Simulation summary

LaYTa2O8 (C2), -0.75% biaxial strain in the (001) plane by SevenNet-0 (machine-learned potential) → atomic volume 13.3 Å^3/atom
hexagonal La2O3 (P-3m1, No. 164) by PET-OMAD-S (machine-learned potential) (remark: doubtful: it relaxed to a cell whose proportions differ from the given one's by over 8%) → atomic volume 15.8 Å^3/atom [experimental value: La2O3 (Ia-3): volume 18.62 Å³/atom (diffraction)]
Ag2Hg (P63/mmc, No. 194) by PBE → density ρ 11.71 g/cm³, average nearest-neighbor distance ⟨dNN⟩ 2.833 angstrom, a-axis length 4.833 angstrom, cell parameter along the c axis 5.838 angstrom, min. NN distance for Hg 2.790 angstrom
Ti2CoCu (Pm) by PET-OMat-S (machine-learned potential) → atomic volume 13.7 Å^3/atom
stishovite (SiO2) (P42/mnm, No. 136) by revPBE → calculated direct band gap 5.002 eV [experimental value: optical gap 8.75 eV (single crystal, 290 K, optical absorption threshold)]
WRuN2 (Pmm2, No. 25) by PBEsol → DOS near EF (about ±0.2 eV) 0.533 states/eV per atom, mean magnitude of the group velocity on the Fermi surface 3.130 10⁵ m/s
FePdCo2 (I4/mmm, No. 139) by r2SCAN → net magnetic moment μ 1.77 μ_B/atom
Hf3Sn3N8 (P-6), at 10 GPa by PBE → atomic volume 15.4 Å^3/atom
Zr3Si3N8 (Pm, No. 6) by MACE-MPA-0 (machine-learned potential) → lowest optical-branch frequency at the BZ center (negative for an imaginary mode) 33.68 cm-1
GaB3N3P (Pmm2), at 2 GPa by GLLB-SC (remark: doubtful) → electron effective mass m* 0.65 m0
PtAgCuAl (Pmmm, No. 47), +2% (001) biaxial strain by EAM (force field) (remark: doubtful: it relaxed to a cell whose proportions differ from the given one's by over 8%) → atomic volume 14.8 Å^3/atom
Ti4CN3 (Pm-3m), -0.5% uniaxial strain along [110] by PBEsol → density ρ 5.421 g/cm³, average nearest-neighbor distance ⟨dNN⟩ 2.108 angstrom, minimum first-shell coordination distance d_min of C 2.108 angstrom, distance from carbon to the furthest atom in its first coordination sphere 2.114 angstrom, mean ε_trans 0.117 %
Ga2Al2PSb3 (Pm, No. 6) by PBEsol → a-axis length 6.932 angstrom, b 4.211 angstrom, cell parameter along the c axis 7.297 angstrom, density ρ 4.597 g/cm³, average nearest-neighbor distance ⟨dNN⟩ 2.519 angstrom, angle between the a and c axes of the conventional cell 90.07 degrees
GaAlP2 (R3m, No. 160) by GLLB-SC → electron effective mass m* 0.33 m0
In3AlN4 (Pm, No. 6), +1.5% (100) biaxial strain by r2SCAN → calculated band gap 0.74 eV
PtNi7Ge2Si6 (Pm) by PBEsol → minimum first-shell coordination distance d_min of Si 2.232 angstrom, distance from silicon to the furthest atom in its first coordination sphere 2.758 angstrom
WMoO6 (Cmm2, No. 35), relaxed from Cmm2 form 1 by r2SCAN → atomic volume 14.1 Å^3/atom
TaWMo2N4 (Pmm2, No. 25) by r2SCAN → E_f -0.59 eV atom⁻¹
Ba2ScNbO6 (P4/mmm, No. 123), with the lattice vectors of Sr2ScNbO6 by PBE → calculated direct band gap 0.547 eV
La3ScO6 (R3, No. 146) by r2SCAN (remark: doubtful) → directional harmonic mean hole mass ⟨1/mh*⟩⁻¹ 2.304 m0
Al3N2As (P3m1, No. 156), with the lattice vectors of Al3N2P by LDA → DOS near EF (about ±0.2 eV) 0.166 states/eV per atom
TaNbS5 (Imma, No. 74), external pressure of 1.5 GPa by PET-OMat-S (machine-learned potential) → atomic volume 24.5 Å^3/atom
NbN (Fm-3m, No. 225) by PBEsol → B0 336 GPa [experimental value: bulk modulus 292 GPa (single crystal, from measured single-crystal elastic constants)]
Sr6V3MnO14 (Amm2, No. 38) by r2SCAN → net magnetic moment μ 0.17 μ_B/atom
BaSc2ZrO6 (R32, No. 155) by SevenNet-l3i5 (machine-learned potential) → E_f -3.15 eV atom⁻¹
tetradymite-type Sb2SeTe2, -1.6% (0001) biaxial strain by HSEsol → calculated band gap 0.00 eV [experimental value: unstrained Sb2SeTe2 (R-3m): band gap 0.34 eV (296 K, optical transmission)]
cubic Ba2BiTaO6 (Fm-3m, No. 225) by LDA (remark: doubtful: it includes the strain energy of another functional's geometry) → E_f -2.93 eV atom⁻¹
InGaS2 (P-6m2) by WC → electron effective mass m* 0.15 m0
MgTiO3 (C2/m), +3% biaxial strain in the (001) plane by PBE → atomic volume 11.8 Å^3/atom [experimental value: unstrained MgTiO3 (R-3): volume 10.25 Å³/atom (diffraction)]
Zr3TiO6S2 (Pm) by SevenNet-l3i5 (machine-learned potential) → atomic volume 14.8 Å^3/atom
rock-salt PbSe (Fm-3m, No. 225) by GW (G0W0 from PBE) → calculated direct band gap 0.604 eV [experimental value: smallest direct gap 0.29 eV (rocksalt, 300 K)]
Al2O3 (R3m, No. 160), -0.75% (0001) biaxial strain by r2SCAN → lowest optical-branch frequency at the BZ center (negative for an imaginary mode) 234.0 cm-1